| Crystal | Symmetry | System | Method | Result | experiment |
|---|---|---|---|---|---|
| ordered Sc0.8In0.2N | #166 | - | DFT (r2SCAN) | formation energy -1.72 eV/atom | - |
| LaWO5 | #2 | - | r²SCAN+rVV10 | density 7.56 g/cm³; energy above competing phases 44 meV/atom; cohesive energy 6.66 eV/atom | - |
| mullite-type Bi2Fe4O9 | - | (100) face | DFT (r2SCAN) | surface energy 0.83 J/m2 | - |
| Zn2ScSbN4 | Pm | - | r²SCAN+rVV10 | density 6.23 g/cm³; cohesive energy 4.15 eV/atom | - |
| Co2B | Pnma | - | DFT (r2SCAN) | formation energy -0.09 eV/atom | - |
| Ti3Mn | #225 | - | DFT (r2SCAN) | volume 16.5 Å³/atom | - |
| Mg2(SO4)S | #13 | - | r²SCAN+rVV10 | density 2.69 g/cm³; energy above competing phases 88 meV/atom; cohesive energy 4.66 eV/atom | - |
| (NH4)2K3Al4TaF22 | #1 | - | hybrid DFT (HSE06) | formation energy -2.75 eV/atom | - |
| Cu3VO6 | P-1 | - | r²SCAN+rVV10 | calculated band gap 0.71 eV | - |
| Ni4Pd5Cu | #123 | - | DFT (r2SCAN) | formation energy -0.01 eV/atom | - |
| ZrNSe | #11 | - | r²SCAN+rVV10 | calculated band gap 0.54 eV | - |
| Al2TiO5 | #15 | no spin | DFT (r2SCAN) | calculated band gap 2.56 eV | - |
| In6B | #2 | - | DFT (r2SCAN) | net magnetic moment 0.00 μB/atom | - |
| Ca2SnS4 | #227 | - | DD-r²SCANH with spin-orbit coupling | excess of the least direct gap over the band gap by DD-r2SCANH 0.00 eV | - |
| Ca4ZrH10Si4O19 | #1 | - | the learned potential PET-MAD, at its own relaxed structure and not DFT's | volume in a learned potential, at its own relaxed structure 10.35 Å³ per atom; formation energy in a learned potential, at its own relaxed structures -2.393 eV per atom; energy above rivals in a learned potential, at its own relaxed structures 45 meV per atom | - |
| Bi2SiTe5 | P-1 | - | r²SCAN+rVV10 | density 6.62 g/cm³; energy above competing phases 24 meV/atom; cohesive energy 3.00 eV/atom; states at Fermi level 0.15 per eV per atom | - |
| AuCrF3 | P4/nmm | - | r²SCAN+U | volume 13.8 Å³/atom | - |
| YFe2GaC | #63 | - | DFT (r2SCAN) | bulk modulus 127 GPa | - |
| Cs2NbVS5 | #8 | double counting: fixed, bands: r2scan, kelvin: 600 | r²SCAN+DMFT at 600 K with a fixed double counting, paramagnetic | paramagnet's gap by DMFT 0.0 eV; paramagnet's largest lasting local moment along one axis by DMFT 1.46 μB; largest instantaneous local moment along one axis by DMFT 2.11 μB | - |
| NaFeBr4 | #19 | - | r²SCAN+U+rVV10 | density 3.68 g/cm³; energy above competing phases 22 meV/atom | - |
| FeGa3 | #194 | - | DFT (r2SCAN) | formation energy 0.04 eV/atom | FeGa3 (P42/mnm): formation enthalpy -99.2 kJ/mol (powder, 298 K, direct synthesis calorimetry) |
| MnNbO4 | #109 | element: Mn | PBEsol+U+V | mean U by linear response 7.52 eV; mean V to the ligands by linear response 1.32 eV; d share of the valence-band top by PBEsol+U+V 28 % | - |
| TiW3N4 | #221 | - | DFT (r2SCAN) | net magnetic moment 0.00 μB/atom | - |
| Na3Si3N5 | #8 | - | hybrid DFT (HSE06) | net magnetic moment 0.00 μB/atom | - |